| formula | space group | system | theory | remark | result | expt. |
|---|---|---|---|---|---|---|
| 3R-InAgO2 | - | under uniaxial strain of +2.4% in the [1-100] direction | optB86b-vdW | - | calculated energy band gap 0.26 eV | unstrained InAgO2 (3-layer polytype, R-3m): band gap = 2.1 eV (powder, diffuse reflectance) |
| 2H-SnS2 | P-3m1 | under uniaxial strain of +0.8% in the [11-20] direction | DD-RSH-CAM | - | calculated lowest direct band-gap energy E_dir 2.982 eV | unstrained SnS2 (CdI2 type, P-3m1): smallest direct gap = 2.88 eV (single crystal, forbidden direct transitions, optical absorption) |
| monoclinic AgCuN2C2O2 | C2/m | - | DFT-LDA | - | CBM effective mass 0.66 mₑ | - |
| monoclinic Ag2K3CsSb2 | Pm | - | r2SCAN meta-GGA | - | volume per atom 36.5 Å3/atom | - |
| Ba5Sb2OSe | P4/mmm | - | AM05 | - | CBM effective mass 0.19 mₑ | - |
| tetragonal ZnPt2Cu | I-4m2 | - | HSE06 hybrid DFT | without LO-TO splitting | ω_max(Γ) 193 1/cm | - |
| AuRhO2 | P63/mmc | - | SevenNet-l3i5 (machine-learned potential) | - | bulk modulus K 163 GPa | - |
| monoclinic AuRb4HCl2 | P2/m | - | DFT (PBEsol) | - | isotropic shear modulus μ (Hill approximation) 7.02 GPa; Young's modulus E in the Hill approximation 17.96 GPa; Poisson's ratio (Voigt–Reuss–Hill average) 0.279; polycrystalline longitudinal sound velocity 2.511 km s⁻¹; polycrystalline shear wave velocity 1.391 km s⁻¹ | - |
| rhombohedral AgLi3Cl4 | R3m | under biaxial strain of +1% in the (0001) plane | DFT (PBEsol) | - | lowest optical phonon frequency at Γ (imaginary shown as negative) 23.73 1/cm; average ε_∞ 2.862; directionally averaged long-wavelength refractive index 1.692; birefringence (n_e − n_o) -0.011 | - |
| ZnGeO3 ilmenite | - | - | DFT (PBEsol) | - | second-order elastic constant C44 26.22 GPa; highest phonon frequency at q = 0 for the cell used in the calculation 675.6 1/cm; Poisson's ratio (Voigt–Reuss–Hill average) 0.363; polycrystalline longitudinal sound velocity 6.468 km s⁻¹; polycrystalline shear wave velocity 3.001 km s⁻¹; Θ_D (elastic) 467.9 K | - |
| GaAlB2P4 | Pm | -2.4% biaxial strain in the (100) plane | PBE0 | - | calculated lowest direct band-gap energy E_dir 1.599 eV; E_strained − E_unstrained 16.95 meV/atom; mean biaxial stress (tension positive) -7.399 GPa | - |
| rhombohedral Ga3InP3Sb | R3m | under biaxial strain of -0.5% in the (0001) plane | GFN1-xTB (tight binding) | - | E_strained − E_unstrained 0.519 meV/atom; mean biaxial stress (tension positive) -0.688 GPa | - |